Simulation summary

* Li2SiS3 (Imm2): DFT (r2SCAN) energy at which optical absorption first reaches 10 per micrometre 4.750 eV, reflectivity at 589 nm 14.49 %, refractive index at 589 nm 2.229, absorption index k at 589 nm 0.003, refractive index at 193 nm 2.383, absorption index k at 193 nm 1.417
* Sn2Pb3STe4 (Imm2, No. 44): PBEsol0 energy at which optical absorption first reaches 10 per micrometre 1.638 eV, reflectivity at 589 nm 55.90 %, refractive index at 589 nm 6.469, absorption index k at 589 nm 1.699, refractive index at 193 nm 1.022, absorption index k at 193 nm 1.627
* ordered Mg0.75Zn0.25HfN2 (C2, No. 5): hybrid DFT (HSE06) energy at which optical absorption first reaches 10 per micrometre 4.668 eV, reflectivity at 589 nm 15.68 %, refractive index at 589 nm 2.311, absorption index k at 589 nm 0.000, refractive index at 193 nm 2.799, absorption index k at 193 nm 1.337
* CsTlCu2Ti2Se6 (Pm): BEEF-vdW energy at which optical absorption first reaches 10 per micrometre 1.141 eV, reflectivity at 589 nm 37.04 %, refractive index at 589 nm 3.058, absorption index k at 589 nm 1.721, refractive index at 193 nm 1.528, absorption index k at 193 nm 1.433
* Sr8SnPbO12 (R-3, No. 148): DFT (r2SCAN) energy at which optical absorption first reaches 10 per micrometre 3.537 eV, reflectivity at 589 nm 11.72 %, refractive index at 589 nm 2.041, absorption index k at 589 nm 0.000, refractive index at 193 nm 2.093, absorption index k at 193 nm 0.935
* CaMgTe2Mo2O12 (P-4): hybrid DFT (HSE06) energy at which optical absorption first reaches 10 per micrometre 4.338 eV, reflectivity at 589 nm 13.48 %, refractive index at 589 nm 2.160, absorption index k at 589 nm 0.000, refractive index at 193 nm 2.219, absorption index k at 193 nm 0.784
* CoRhAs2P2 (Pc, No. 7): DFT (PBEsol) energy at which optical absorption first reaches 10 per micrometre 0.977 eV, reflectivity at 589 nm 51.04 %, refractive index at 589 nm 5.320, refractive index at 193 nm 1.390, absorption index k at 193 nm 2.480
* LiAg2PSe4 (I-42m, No. 121): DFT (PBEsol) energy at which optical absorption first reaches 10 per micrometre 1.633 eV, reflectivity at 589 nm 26.22 %, refractive index at 589 nm 2.886, absorption index k at 589 nm 0.738, refractive index at 193 nm 2.100, absorption index k at 193 nm 1.501
* T-yttrium tantalate (I4_1/a, No. 88): MN12-SX energy at which optical absorption first reaches 10 per micrometre 6.633 eV, reflectivity at 589 nm 11.56 %, refractive index at 589 nm 2.030, absorption index k at 589 nm 0.000, refractive index at 193 nm 2.666, absorption index k at 193 nm 0.015
* Ag3AsS4 (Pmn21): M08-HX energy at which optical absorption first reaches 10 per micrometre 4.690 eV, reflectivity at 589 nm 15.03 %, refractive index at 589 nm 2.266, absorption index k at 589 nm 0.000, refractive index at 193 nm 2.761, absorption index k at 193 nm 0.631
* Zn2SnSeS3 (Cm, No. 8): DFT (r2SCAN) energy at which optical absorption first reaches 10 per micrometre 2.783 eV, reflectivity at 589 nm 22.12 %, refractive index at 589 nm 2.765, absorption index k at 589 nm 0.162, refractive index at 193 nm 2.291, absorption index k at 193 nm 1.690
* potassium hexafluoroosmate(V) (KOsF6) (R-3m, No. 166): DFT (r2SCAN) energy at which optical absorption first reaches 10 per micrometre 4.488 eV, reflectivity at 589 nm 6.660 %, refractive index at 589 nm 1.696, absorption index k at 589 nm 0.000, refractive index at 193 nm 1.386, absorption index k at 193 nm 0.148
* Al4C3 (C2/m): LAK energy at which optical absorption first reaches 10 per micrometre 4.075 eV, reflectivity at 589 nm 21.37 %, refractive index at 589 nm 2.719, absorption index k at 589 nm 0.000, refractive index at 193 nm 2.753, absorption index k at 193 nm 2.241; vs expt.: Al4C3 (R-3m): refractive index = 2.7 (at 589 nm, single value)
* TeSO4 (Ima2): DSH energy at which optical absorption first reaches 10 per micrometre 5.537 eV, reflectivity at 589 nm 10.32 %, refractive index at 589 nm 1.946, absorption index k at 589 nm 0.000, refractive index at 193 nm 2.424, absorption index k at 193 nm 1.059
* ZnSbI (P21/m): PBE0 energy at which optical absorption first reaches 10 per micrometre 3.028 eV, reflectivity at 589 nm 25.62 %, refractive index at 589 nm 3.047, absorption index k at 589 nm 0.089, refractive index at 193 nm 1.955, absorption index k at 193 nm 2.078
* YBi3Mo4N12 (C2, No. 5): DFT (PBEsol) energy at which optical absorption first reaches 10 per micrometre 1.826 eV, reflectivity at 589 nm 39.38 %, refractive index at 589 nm 4.178, absorption index k at 589 nm 0.871, refractive index at 193 nm 1.920, absorption index k at 193 nm 2.230
* pyrochlore-type scandium disilicate: r2SCAN0 energy at which optical absorption first reaches 10 per micrometre 7.503 eV, reflectivity at 589 nm 9.226 %, refractive index at 589 nm 1.873, absorption index k at 589 nm 0.000, refractive index at 193 nm 2.158, absorption index k at 193 nm 0.000; vs expt.: Sc2Si2O7 (thortveitite, C2/m): refractive index = 1.793 (single crystal, at 589 nm, middle principal value)
* Mg8N4H3F (R-3m): hybrid DFT (HSE06) energy at which optical absorption first reaches 10 per micrometre 4.191 eV, reflectivity at 589 nm 12.70 %, refractive index at 589 nm 2.107, absorption index k at 589 nm 0.008, refractive index at 193 nm 2.293, absorption index k at 193 nm 1.168
* Bi2SnO5 (Cmc2_1, No. 36): DFT (r2SCAN) energy at which optical absorption first reaches 10 per micrometre 3.453 eV, reflectivity at 589 nm 17.18 %, refractive index at 589 nm 2.416, absorption index k at 589 nm 0.000, refractive index at 193 nm 2.356, absorption index k at 193 nm 1.047
* ordered PbSe0.375Te0.25S0.375 (P2/m, No. 10): LAK energy at which optical absorption first reaches 10 per micrometre 1.882 eV, reflectivity at 589 nm 47.19 %, refractive index at 589 nm 5.218, absorption index k at 589 nm 0.924, refractive index at 193 nm 0.824, absorption index k at 193 nm 1.389
* ordered CdS0.75Se0.25 (Cm, No. 8): PBE0 energy at which optical absorption first reaches 10 per micrometre 3.665 eV, reflectivity at 589 nm 16.39 %, refractive index at 589 nm 2.361, absorption index k at 589 nm 0.001, refractive index at 193 nm 2.607, absorption index k at 193 nm 0.897; vs expt.: CdS0.75Se0.25 (alloy, P63mc): refractive index = 2.32 (film, transmission)
* Zn2SnSe4 (P-42m, No. 111): PBEsol+D3 energy at which optical absorption first reaches 10 per micrometre 1.893 eV, reflectivity at 589 nm 28.46 %, refractive index at 589 nm 3.160, absorption index k at 589 nm 0.601, refractive index at 193 nm 1.958, absorption index k at 193 nm 2.266
* CsICl6 (R-3m, No. 166): DD-RSH-CAM energy at which optical absorption first reaches 10 per micrometre 4.329 eV, reflectivity at 589 nm 12.00 %, refractive index at 589 nm 2.060, absorption index k at 589 nm 0.000, refractive index at 193 nm 2.597, absorption index k at 193 nm 1.955
* Be8Se5O3 (Cm): hybrid DFT (HSE06) energy at which optical absorption first reaches 10 per micrometre 4.861 eV, reflectivity at 589 nm 16.41 %, refractive index at 589 nm 2.362, absorption index k at 589 nm 0.000, refractive index at 193 nm 3.295, absorption index k at 193 nm 1.152